r2SCAN and r2SCAN+rVV10 predicts that Al3AsTe3 in Cm (remark: signs depend on the cell's orientation) has a Pockels tensor component r42 of 3.27 pm/V, a Pockels tensor component r23 of 2.83 pm/V, a Pockels tensor component r31 of 2.08 pm/V, a Pockels tensor component r53 of 1.72 pm/V, a Pockels tensor component r21 of 1.64 pm/V and a Pockels tensor component r62 of 1.39 pm/V.

r2SCAN+U and HSE06 predicts that F9Fe2Sc in P-3m1 has an electronic part of the relative permittivity (εel) of 2.26, a phonon contribution to the static permittivity of 5.56, a refractive index (RI) of 1.50, a n_max − n_min of 0.002, a sub-bandgap reflectance of 0.040 and an electronic polarizability of 12.7 Å³ per formula unit.

r2SCAN+rVV10 predicts that Bi8Te9 in R-3m (for T = 300 K) has a cutoff frequency for 50% of the phonon heat transport of 32 cm⁻¹ and a cutoff frequency for 90% of the phonon heat transport of 85 cm⁻¹.

r²SCAN predicts that CaGe3Ir in I4mm has an a-axis resistivity at 300 K of 38 μΩ·cm and a ρc(300 K) of 24 μΩ·cm.

r2SCAN+rVV10 gives Ga2TeSe2 in Cc (at 300 K) a phonon frequency below which 50% of the heat is carried for a grain size of 100 nm of 38 cm⁻¹ and a phonon frequency below which 90% of the heat is carried for a grain size of 100 nm of 89 cm⁻¹.

r2SCAN+rVV10 predicts that LaScTe3 in Pnma has a phonon free energy Fph(50 K) of 20 meV/atom, a phonon free energy Fph(100 K) of 13 meV/atom, a phonon free energy Fph(200 K) of -15 meV/atom, a phonon free energy Fph(298 K) of -55 meV/atom, a phonon free energy Fph(600 K) of -220 meV/atom and a phonon free energy Fph(1000 K) of -500 meV/atom.

r²SCAN predicts that Ba3Gd4O9 in R3 has a volume per atom of 17.7 Å³ per atom.

r2SCAN and r2SCAN+rVV10 predicts that AuBaPSr in F-43m has a static dielectric constant ε0 of 32.4.

r2SCAN + spin-orbit coupling predicts that n-type conduction in Au2Ba5O8 in I4/mmm has a S at carrier concentration 1e+18 cm⁻³ and T = 900 K of -589 μV K⁻¹, a S at carrier concentration 1e+19 cm⁻³ and T = 900 K of -392 μV K⁻¹, a S at carrier concentration 1e+20 cm⁻³ and T = 900 K of -204 μV K⁻¹ and a S at carrier concentration 1e+21 cm⁻³ and T = 900 K of -58 μV K⁻¹.

r2SCAN + spin-orbit coupling gives CdCu2GeSSe3 in Cm (remark: The undoped crystal's own electrons and holes change the coefficient by 10 μV/K or more up to 10¹⁹ per cm³ at 600 K and up to 10²⁰ at 900 K, and the second set's often at heavier doping and lower temperature too. Those values, of which some even have their sign reversed, hang on the gap, and on giving electrons and holes the same relaxation time. r2SCAN usually makes a gap too narrow. HSE06 gives these bands a gap of 0.97 eV) an intrinsic Seebeck coefficient along the least conductive principal axis at 300 K of -399 μV K⁻¹, an intrinsic Seebeck coefficient along the least conductive principal axis at 600 K of -179 μV K⁻¹ and an intrinsic Seebeck coefficient along the least conductive principal axis at 900 K of -118 μV K⁻¹.

r²SCAN gives La6Pd13Zn4 in Im-3m a frequency of the highest phonon mode of 195 cm⁻¹, a mean phonon frequency of 110 cm⁻¹, a Debye characteristic temperature from the first moment of the phonon spectrum of 212 K, a max. phononic bandgap width of 0 cm⁻¹, a ZPE of 20.5 meV/atom and a heat capacity per unit mass at constant volume and 298 K of 0.225 kJ/(kg K).

r²SCAN predicts that AlNbO4 (aluminium niobate) in Pbcn (for T = 300 K) has a κph of 6.1 W/(m K), a κL (isotopically pure) of 6.1 W/(m K), a κL at 100 nm grain size of 5.0 W/(m K), a lattice thermal diffusivity of 2.1 mm²/s, an isochoric heat capacity per unit volume of 2.90 MJ/(m³ K) and an anharmonic linewidth/frequency (heat-capacity-weighted, %) of 2.1. In experiments on AlNbO4 (C2/m), the thermal conductivity is 2 W/(m K) (polycrystal, 90.6% dense, 298 K, laser flash with DSC heat capacity).